* LaRu2P2 [I4/mmm], (101) surface, 11.4 Å film: DFT-r2SCAN calculated VBM–CBM gap 0.00 eV [observed: bulk LaRu2P2 (I4/mmm): band gap 0 eV (a metal, no gap)]
* TaNbW2S8 [P1], point defect Bi(W) (site 2 of 2), 1 in every 4 substituted: PBE+D3(BJ) DOS near E_F (about ±0.4 eV) 0.361 states/eV per atom
* GeSi2N4(010) [P2_1/m], 4.4-Å-thick slab: PBE+D3(BJ) ionization potential 5.94 eV
* PdCrSb2 [P-3m1]: SevenNet-0 (machine-learned potential) (remark: without LO-TO splitting) ω_max(Γ) 169 cm⁻¹
* Tl2Al2SSe3 [P3m1]: r2SCAN+D3(BJ) V/N 26.9 A^3/atom
* ordered Mg0.5Zn0.5F2(010) [Cmmm], 13.5-Å-thick slab: DFT-PBE γ_surf 0.51 J m⁻²
* 1T-titanium diselenide: DFT-PBE DOS near E_F (about ±0.2 eV) 0.309 states/eV per atom, average band velocity magnitude at E_F 4.182 10⁵ m/s
* GeAsSe, point defect Va(Ge)× (site 1 of 2) in a sheet, 24-atom simulation cell: HSEsol calculated largest gap near E_F 1.394 eV, calculated energy gap between occupied and unoccupied states 1.394 eV
* CaHfIrZn [F-43m], neutral Ca-on-Zn antisite, 32-atom cell: DFT-PBEsol average displacement of first-nearest-neighbor atoms away from the defect site 0.088 angstrom, largest atomic shift in the host crystal 0.115 angstrom
* iron(III) tantalate [Cmcm]: PBE+U net magnetic moment μ 0.83 μB/atom
* lithium indium oxide [R-3m]: PBE0@PBE calculated lowest direct band-gap energy E_dir 4.724 eV
* ordered Cs0.25K0.75Cl [R-3m]: DFT-PBE (remark: without LO-TO splitting) ω_max(Γ) 179 cm⁻¹